Computed values

1. CaVO2 [R-3m]: r2SCAN volume 11.5 Å³/atom
2. Hf6Fe16Si7 [Fm-3m]: r2SCAN density 9.34 g/cm³, energy above competing phases 61 meV/atom, cohesive energy 5.44 eV/atom, states at Fermi level 0.69 per eV per atom
3. Pd4Au3Zn (114) [I4/mmm]: r2SCAN (remark: on (114), next to Pd, at a higher saddle than the lowest, with the bond at 1.79 Å) transition-state energy for splitting H2S in r2SCAN -0.445 eV
4. Ta4CN [P-3m1]: r2SCAN volume 13.6 Å³/atom
5. ScTaO4 [C2/c]: r2SCAN volume 11.0 Å³/atom
6. Bi12SnO20 [I23], start: r²SCAN: GW (G0W0 from r²SCAN) calculated band gap 3.74 eV; vs expt.: band gap = 2.86 eV (powder, 295 K, diffuse reflectance)
7. CaYIn [P63/mmc]: r2SCAN density 4.63 g/cm³, cohesive energy 3.38 eV/atom, states at Fermi level 0.149 per eV per atom
8. Ga2AlTe3 [C2/m]: r2SCAN bulk modulus 15 GPa
9. Hf2ZrO [Cc]: r2SCAN elongation of the equilibrium shape 1.04, flatness of the equilibrium shape 1, mean surface energy of the equilibrium shape 1.96 J/m², formation energy of a 5 nm particle -1.206 eV per atom, sphericity of the equilibrium shape 0.94
10. CuTe8S7O32 [P1]: r2SCAN (remark: the magnetic order is undecided) net magnetic moment 0.02 μB/atom
11. LaZn2PN4 [I-42m]: HSE06 calculated band gap 3.22 eV
12. Fe7Ni5 [P4/mmm]: r2SCAN volume 11.3 Å³/atom
13. Ru3Si [P4/mmm], isolated Rh solute atom: r2SCAN heat of solution of Rh -0.18 eV, heat of solution of Rh at saturation 0.37 eV, change of volume by one atom of Rh 0.5 Å³
14. Ti2V3C4 (101) [C2/m]: r2SCAN surface energy 2.13 J/m2
15. Ti2Mn3Si (10-11) [P63/mmc]: r2SCAN surface energy 2.36 J/m2
16. Ba3Sc2TiO8 [P4/mmm], without spin polarization: r2SCAN density 5.50 g/cm³, cohesive energy 6.37 eV/atom